crystal	space group	system	theory	remark	result	measured
ordered Cd0.5Zn0.5F2	-	2D sheet, +3.6% uniaxial strain along the shortest lattice vector	DFT (PBEsol)	-	E_strain 4.495 meV per atom; uniaxial stress (tension positive) 1.355 N/m	-
β-tin Ge	I41/amd	-	PBE+D3(BJ)	-	average DOS within approximately ±0.2 eV of the Fermi level 0.400 states/eV per atom; average Fermi velocity 13.36 10⁵ m/s	-
HfWTe4	-	2D sheet, under an in-plane biaxial strain of +0.5%	DFT (PBE)	-	E_strain 0.511 meV per atom; mean normal membrane stress (tension positive) 0.435 N/m	-
B2 AgMg	Pm-3m, no. 221	-1.5% (111) biaxial strain	EAM (force field)	without LO-TO splitting	top zone-centre optical mode 255 1/cm	-
lanthanum sesquioxide	P-3m1, no. 164	-1.2% (10-10) biaxial strain	r²SCAN+D4	-	lowest ω_opt(Γ) (< 0 if imaginary) 105.2 1/cm	-
Zn3Cd3S5Se	P3m1, no. 156	+1% strain applied along the [11-20] axis	PET-OMat-S (machine-learned potential)	-	E_strain 0.456 meV per atom; tension-positive uniaxial stress 0.610 GPa	-
rhodochrosite (manganous carbonate)	-	-	DFT (r2SCAN)	-	Hill shear modulus 47.49 GPa; E_Hill 124.9 GPa; max. atomic spin moment ms 4.259 μB; Poisson's ratio (Hill) 0.315; longitudinal acoustic velocity (polycrystalline average) 6.851 km s⁻¹	ordered moment 5 μB (calcite, for Mn)
AlGa2SbAs2	Imm2, no. 44	-	DFT (PBEsol)	-	lowest ω_opt(Γ) (< 0 if imaginary) 59.12 1/cm	-
Hg3Pb3S2Se4	P4mm, no. 99	-	DFT (r2SCAN)	-	density 8.571 g/cc; average nearest-neighbor distance 2.803 angstrom; unit-cell edge length a 4.223 angstrom; c-axis lattice parameter 17.42 angstrom; mean distance between the mercury site and the 6 closest atoms 2.925 angstrom	-
Ni9PtFe2	P4/mmm, no. 123	-	PW91	-	net magnetic moment μ 0.93 μB/atom	-
diamond cubic elemental silicon	-	-	DFT (PBE)	-	bulk elastic modulus 88 GPa	bulk modulus 98.8 GPa (isothermal)
WPBr	P-6m2, no. 187	-	TPSS	-	average DOS within approximately ±0.2 eV of the Fermi level 0.840 states/eV per atom	-
IrCrSi	Pnma, no. 62	-	DFT (PBE)	-	E_f -0.50 eV per atom	-
NbTaC	Cm, no. 8	-	DFT (PBE)	-	average DOS within approximately ±0.4 eV of the Fermi level 0.376 states/eV per atom; energy relative to the ordered Pm structure -0.779 meV per atom	-
SnRe2TaSe3S5	P3m1, no. 156	-	PBE+D3(BJ)	-	atomic volume 19.8 Å3/atom	-
zirconium(IV) silicate	Cmmm, no. 65	at 6 GPa	MACE-MPA-0 (machine-learned potential)	-	atomic volume 10.3 Å3/atom	ZrSiO4 (I41/amd) at ambient pressure: volume 10.86 Å³/atom (diffraction)
Ti3SrCa2O9	Amm2, no. 38	-	SevenNet-0 (machine-learned potential)	without LO-TO splitting	top zone-centre optical mode 795 1/cm	-
Cd2SSe	R3m	-	PET-OMAD-S (machine-learned potential)	-	Hill shear modulus 15.24 GPa; E_Hill 41.86 GPa; c11 80.52 GPa; c12 44.21 GPa; c13 39.85 GPa; c33 86.38 GPa	-
Pt3BaO6	Cmmm, no. 65	-	MACE-MPA-0 (machine-learned potential)	-	E_f -1.07 eV per atom	-
Al2In2BAs5	Cm, no. 8	-	DFT (PBEsol)	-	shortest bond length from As to its first coordination sphere 2.078 angstrom; longest As bond length in the first coordination shell 2.635 angstrom	-
ordered In0.5Al0.5Sb	Pmn21, no. 31	-1.5% (100) biaxial strain	SevenNet-l3i5 (machine-learned potential)	without LO-TO splitting	top zone-centre optical mode 275 1/cm	-
BN	P63/mmc	-0.5% biaxial strain in the (0001) plane	rVV10	-	E_strain 1.539 meV per atom; mean in-plane stress (negative in compression) -5.374 GPa	-
MnFePtNi	Pmmm	+2.4% biaxial strain in the (010) plane	DFT (PBE)	-	longest Pt bond length in the first coordination shell 2.702 angstrom; out-of-plane strain ε⊥ for the (010) orientation -3.383 %	-
CdLi2GeSe4	I-42m, no. 121	-	DFT (PBE)	-	lowest ω_opt(Γ) (< 0 if imaginary) 54.79 1/cm; mean high-frequency relative permittivity 6.328; direction-averaged n(0) 2.515	-
MoSiC2	P3m1, no. 156	-	PET-MAD-S 1.6 (machine-learned potential)	-	lowest ω_opt(Γ) (< 0 if imaginary) 75.84 1/cm	-
LuYLa2O6	P3m1, no. 156	-0.75% (0001) biaxial strain	B3LYP	-	theoretical Eg 6.10 eV	-
BaB6	Pm-3m	-	DFT (PBEsol)	-	E_f -0.43 eV per atom	formation enthalpy -79.6 kcal/mol (298 K)
fcc metallic silver	-	-	GFN1-xTB (tight binding)	-	atomic volume 18.9 Å3/atom	volume 17.06 Å³/atom (diffraction)
ordered PbZr0.5Ti0.5O3	Pmm2, no. 25	-	DFT (PBE)	without LO-TO splitting	top zone-centre optical mode 731 1/cm	-
wurtzite zinc monoselenide	P63mc, no. 186	-	DFT (PBE)	-	electron band mass 0.09 m_e	ZnSe (zincblende, F-43m): electron mass 0.14 m_e (300 K)
half-Heusler TiNiSb	-	-	PW91	-	average DOS within approximately ±0.2 eV of the Fermi level 1.121 states/eV per atom; average Fermi velocity 2.383 10⁵ m/s	-
Ru2NbZrSi2	Pm, no. 6	at 8 GPa	DFT-LDA	-	theoretical Eg 0.00 eV	-